Calculated properties

| crystal | space group | system | method | volume [Å³/atom] | experiment |
|---|---|---|---|---|---|
| TaGe<sub>2</sub> | Pnma | - | PBE | 17.2 | TaGe2 (P6222): volume 15.79 Å³/atom (diffraction) |
| KYAg<sub>10</sub> | P6/mmm | -1.6% axial strain in the [1-100] direction | PBEsol | 20.1 | - |